Simulation summary

## perovskite KCuF3 [I4/mcm]
PBE results
a: 5.993 Å
unit-cell parameter c: 7.918 Å
experiment: a = 5.86, c = 7.853 Å (diffraction)

## cubic Tl2Cd2(SO4)3 [P213]
optB88-vdW results
computed direct band gap: 4.35 eV